| formula | symmetry | case | theory | V/N [A^3/atom] | measured |
|---|---|---|---|---|---|
| rhombohedral Hg2Ga2Se3Te | R3m | - | HSE06+D3(BJ) | 28.2 | - |
| tetragonal Hg5Zn2Te7 | I-4m2 | - | Stillinger-Weber (force field) | 32.1 | - |
| epsilon-titanium monoxide | - | biaxially strained by -0.8% in the (10-10) plane | r2SCAN | 10.1 | unstrained TiO (Fm-3m): volume 9.11 Å³/atom (diffraction) |
| tetragonal boron phosphide (BP) | P4_2/mnm | - | GFN1-xTB (tight binding) | 12.7 | BP (F-43m): volume 11.77 Å³/atom (diffraction) |
| tetragonal MoMnFeAl | P4mm | biaxially strained by +3.6% in the (100) plane | HSEsol | 12.7 | - |
| monoclinic Ag3Tl2BiO6 | C2/m | biaxially strained by +1.6% in the (100) plane | r2SCAN | 17.1 | - |
| orthorhombic IrGe | Pnma | - | HSE06 | 15.3 | volume 15.37 Å³/atom (diffraction) |
| cubic tungsten dinitride (WN2) | Fd-3m | biaxially strained by +3.6% in the (001) plane | PET-OMAD-S (machine-learned potential) | 26.2 | unstrained WN2 (R-3m): volume 13.18 Å³/atom (diffraction) |
| AgCuAl2Te4 | I-42m | - | HSE06 | 29.1 | - |
| tetragonal MgCu2SiSe4 | I-42m | - | LDA | 21.3 | MgCu2SiSe4 (Pmn21): volume 21.98 Å³/atom (293 K, diffraction) |
| As2SSe2 | R-3m | -1.5% biaxial strain in the (0001) plane | r2SCAN+D3(BJ) | 21.6 | - |
| trigonal Ir3P3I5Cl | P31m | - | HSE06+D3(BJ) | 23.7 | - |